We ran DFT-r2SCAN on Ni8In in I4/mmm (spins ferromagnetic) and found that its a is 7.599 Å, its length of lattice vector c is 3.578 Å, its ρ_calc is 9.394 g/cm^3 and its average nearest-neighbour interatomic distance is 2.427 Å. When zeta phase Zn13Fe (+2.4% biaxial strain in the (001) plane) is calculated with DFT-r2SCAN, the a is 10.86 Å, the b-axis length is 7.664 Å, the length of lattice vector c is 4.910 Å, the ρ_calc is 7.504 g/cm^3, the average nearest-neighbour interatomic distance is 2.532 Å and the shortest Zn nearest-neighbour distance is 2.455 Å. In the lab, Zn13Fe (C2/m) shows a = 10.862, b = 7.608, c = 5.061 Å (X-ray diffraction, on the paper's own axes). In the lab, unstrained Zn13Fe (monoclinic, C2/m) shows a density of 7.18 g/cm³. When AgCNS in C2/c is calculated with DFT-r2SCAN, the a is 8.669 Å, the b-axis length is 8.094 Å, the length of lattice vector c is 8.146 Å, the ρ_calc is 3.866 g/cm^3, the average nearest-neighbour interatomic distance is 1.525 Å and the cell angle beta (conventional cell) is 94.03 degrees. Experimentally, it has a = 8.774, b = 7.972, c = 8.182 Å (X-ray diffraction, on the paper's own axes) and a density of 4 g/cm³. We ran r2SCAN+D3(BJ) on C7H5NS5 in P-1 and found that its a is 4.000 Å, its b-axis length is 10.29 Å, its length of lattice vector c is 12.06 Å, its ρ_calc is 1.772 g/cm^3, its average nearest-neighbour interatomic distance is 1.340 Å and its shortest S nearest-neighbour distance is 1.352 Å. When Zn3Cd3Se5Te in P3m1 is calculated with DFT-HSE06, the a is 4.233 Å, the length of lattice vector c is 20.89 Å, the ρ_calc is 5.408 g/cm^3, the average nearest-neighbour interatomic distance is 2.543 Å, the shortest Se nearest-neighbour distance is 2.462 Å and the largest Se–ligand distance in the first coordination shell is 2.658 Å. We ran DFT-HSE06 on yttrium scandium gallium nitride (YSc2GaN4) in P1 (Cm order with 46% unlike pairs) and found that its a is 3.194 Å, its b-axis length is 5.554 Å, its length of lattice vector c is 5.617 Å, its ρ_calc is 5.351 g/cm^3 and its average nearest-neighbour interatomic distance is 2.185 Å. We ran DFT-r2SCAN on lanthanum yttrium aluminum oxide (LaYAl2O6) in Imm2 (at 9 GPa) and found that its a is 5.225 Å, its b-axis length is 7.370 Å, its length of lattice vector c is 5.256 Å, its ρ_calc is 6.199 g/cm^3, its average nearest-neighbour interatomic distance is 1.957 Å and its shortest La nearest-neighbour distance is 2.350 Å. We ran DFT-r2SCAN on Pt2Zr2S7Se in Cm (at 4 GPa) and found that its a is 11.59 Å, its b-axis length is 7.346 Å, its length of lattice vector c is 7.198 Å, its ρ_calc is 6.033 g/cm^3, its average nearest-neighbour interatomic distance is 2.432 Å and its mean Pt-site bond distance (CN = 6) is 2.422 Å. We ran DFT-r2SCAN on the Ni-Cu-Al compound NiCuAl in Imma (at 3 GPa) and found that its a is 4.568 Å, its b-axis length is 4.800 Å, its length of lattice vector c is 6.597 Å, its ρ_calc is 6.852 g/cm^3, its average nearest-neighbour interatomic distance is 2.446 Å and its shortest Ni nearest-neighbour distance is 2.338 Å. We ran HSE06+D3 on CH3Cl3Sn in Pnma and found that its a is 6.393 Å, its b-axis length is 10.06 Å, its length of lattice vector c is 10.65 Å, its ρ_calc is 2.329 g/cm^3, its average nearest-neighbour interatomic distance is 1.679 Å and its shortest H nearest-neighbour distance is 1.087 Å. Experimentally, it has a = 6.411, b = 9.564, c = 10.637 Å (293 K, diffraction, on the paper's own axes). We ran DFT-HSE06 on wolframite-type gallium tantalate (+2% biaxial strain in the (010) plane) and found that its a is 4.688 Å, its b-axis length is 5.475 Å, its length of lattice vector c is 5.063 Å, its ρ_calc is 8.042 g/cm^3, its average nearest-neighbour interatomic distance is 1.943 Å and its shortest O nearest-neighbour distance is 1.907 Å. In experiments on GaTaO4 (P2/c), a = 4.593, b = 5.569, c = 4.965 Å (298 K, synchrotron powder XRD, on the paper's own axes). We ran r2SCAN+D3(BJ) on C14H16N2O6 in P-1 (at 8 GPa) and found that its a is 3.672 Å, its b-axis length is 8.130 Å, its length of lattice vector c is 8.728 Å, its ρ_calc is 1.997 g/cm^3, its average nearest-neighbour interatomic distance is 1.166 Å and its shortest H nearest-neighbour distance is 1.003 Å. We ran DFT-r2SCAN on the Cu-Au-In compound CuAu5In2 in Pmm2 (+2% biaxial strain in the (010) plane) and found that its a is 4.720 Å, its b-axis length is 5.820 Å, its length of lattice vector c is 5.225 Å, its ρ_calc is 14.78 g/cm^3, its average nearest-neighbour interatomic distance is 2.844 Å and its shortest In nearest-neighbour distance is 2.865 Å. When YbFe2Ge2 in I4/mmm (spins ferromagnetic) is calculated with DFT-r2SCAN (remark: doubtful), the a is 3.897 Å and the average nearest-neighbour interatomic distance is 2.564 Å. Experiment gives YbFe2Ge2 (CeAl2Ga2 type, I4/mmm) a = 3.924, c = 10.503 Å. When Al3B5N8 in P-6m2 is calculated with r2SCAN+D3(BJ), the a is 2.776 Å, the length of lattice vector c is 27.53 Å, the ρ_calc is 2.233 g/cm^3, the average nearest-neighbour interatomic distance is 1.605 Å, the shortest B nearest-neighbour distance is 1.603 Å and the largest B–ligand distance in the first coordination shell is 1.603 Å. When AgSbF4 in Pmn2_1 is calculated with DFT-PBEsol, the a is 3.657 Å, the b-axis length is 6.065 Å, the length of lattice vector c is 7.429 Å, the ρ_calc is 6.159 g/cm^3 and the average nearest-neighbour interatomic distance is 2.206 Å.